HgGeAsBi (R3m) by DFT (PBE) -> density of states within about 0.2 eV of the Fermi level 0.568 states/eV per atom, mean Fermi velocity 3.442 10⁵ m/s
ZrHf3O8 (Amm2), +2% uniaxial strain along [001] by r2SCAN meta-GGA -> lattice constant a 3.565 Å, lattice constant b 7.127 Å, lattice constant c 10.58 Å, density 9.322 g/cm³, mean distance to the nearest neighbour 2.048 Å, shortest distance from Zr to its first shell of neighbours 2.062 Å
indium sulfide, nanosheet by PBE+D4 -> calculated smallest direct gap 1.840 eV
rutile tin dioxide by DFT (PBE) -> volume 12.5 Å³ per atom [observed: volume = 11.92 Å³/atom (diffraction)]
magnesium oxide, +2.4% biaxial strain in the (111) plane by PET-OMAD-S (machine-learned potential) -> volume 9.8 Å³ per atom [observed: unstrained MgO (Fm-3m): volume = 9.35 Å³/atom (300 K, diffraction)]
indium(I) iodide, nanosheet, +1% uniaxial strain in its plane, at right angles to a shortest lattice vector by DFT (PBE) (remark: without LO-TO splitting) -> highest zone-center phonon frequency 102 cm⁻¹
lead zirconate (Amm2) by DFT (PBEsol) -> energy relative to the Pm-3m structure -52.11 meV/atom
V3SnLi2O8 (Cc) by PBE+U -> largest spin moment on one atom 1.850 μB